[GGA-PBEsol] full-Heusler Fe2MnSi: atomic volume = 10.6 Å^3/atom [experiment: volume 10.92 Å³/atom (diffraction)]
[PET-OMat-S (machine-learned potential)] Zn2SSe [P6_3mc]: atomic volume = 21.9 Å^3/atom
[GGA-PBEsol] AlSc3 [Pm-3m]: atomic volume = 20.9 Å^3/atom
[PET-MAD-S 1.6+D3(BJ) (machine-learned potential)] Cd3Zn2S3Se2 [R3m]: atomic volume = 23.9 Å^3/atom